Sc2Al2GeO8 [C2/m] was studied in GGA-PBEsol, where its V/N equals 10.5 A^3/atom.

Within HSE06+D3(BJ), TiZr2S6 [C2/m] is found to have a calculated band-gap energy of 0.98 eV.

HfZrAs2S2 [Imm2] was studied in HSE, where its mean density of states in a window of roughly ±0.2 eV centred on EF equals 0.142 states/eV per atom.

Within MACE-MPA-0 (machine-learned potential), germanium disulphide [I4_1/amd] is found to have a V/N of 21.0 A^3/atom. Experimentally, GeS2 (I-42d) has a volume of 22.88 Å³/atom (diffraction).